Calculated properties

With PBEsol, we obtain for MnPdNiGe (space group #216) a volumetric mass density of 9.241 g/cm³, an average nearest-neighbor distance of 2.575 Å, a unit-cell edge length a of 5.947 Å and a Pd-site bond length averaged over the 8 nearest neighbours of 2.575 Å. Calculations on Ti2HfMoSi4 (space group Pmm2) (at 2 GPa) with PBE (remark: doubtful) yield a unit-cell parameter b of 7.510 Å, a unit-cell parameter c of 4.538 Å, a minimum distance from Si to its nearest neighbors of 2.555 Å and a maximum distance from Si to its first-shell neighbors of 3.107 Å. With r²SCAN, we obtain for CoPd3Ge2Si2 (space group Pm) (at 9 GPa) a maximum distance from Si to its first-shell neighbors of 2.648 Å and a relative volume variation of -4.859 %. With PBEsol, we obtain for Y3AlO6 (space group #8) (+1.2% (001) biaxial strain) a calculated smallest direct gap of 3.826 eV. Calculations on CsGaS2-mC16 (+1.2% (001) biaxial strain) with PBE yield a maximum distance from Ga to its first-shell neighbors of 2.327 Å and an ε⊥ (normal to the (001) plane) of -0.638 %. Calculations on Hf2CGe (space group #44) with r²SCAN yield a DOS near EF (about ±0.2 eV) of 0.664 states/eV per atom and a Fermi-surface average of vF of 3.467 10⁵ m/s. Calculations on Sc2Zn2CP2 (space group P-6m2) (-2.4% biaxial strain in the (0001) plane) with PBE yield a total density of states (TDOS) at EF of 0.188 states/eV per atom, an elastic strain energy of 14.94 meV/atom and an average in-plane stress (σxx + σyy)/2 (tensile > 0) of -6.041 GPa. With PBEsol, we obtain for Li2TaSbO6 (space group #83) (under an applied pressure of 12 GPa) a calculated smallest direct gap of 2.611 eV. Calculations on Pd3Ag3Sn2 (space group #166) (with the lattice vectors of Pd3Cu3Sn2) with PBEsol yield a calculated band gap of 0.00 eV. Calculations on alpha-Li3N (uniaxial strain ∥ [0001]: +1%) with PBEsol (remark: doubtful) yield a lowest ω_opt(Γ) (< 0 if imaginary) of -100.0 cm⁻¹, an orientationally averaged electronic relative permittivity εr,∞ of 5.997 and a direction-averaged n(0) of 2.449. When unstrained Li3N (P6/mmm) is measured, the refractive index is 2.12 (at 589 nm, only one index listed). Calculations on In3GaTeSe3 (space group #156) (-1.2% (0001) biaxial strain) with HSE06 yield a calculated smallest direct gap of 0.834 eV. Calculations on B1 BaSe (under an applied pressure of 1.5 GPa) with GW (G0W0 from PBE) yield a calculated band gap of 2.90 eV. In the lab, BaSe (Fm-3m) at ambient pressure shows a band gap of 3.58 eV.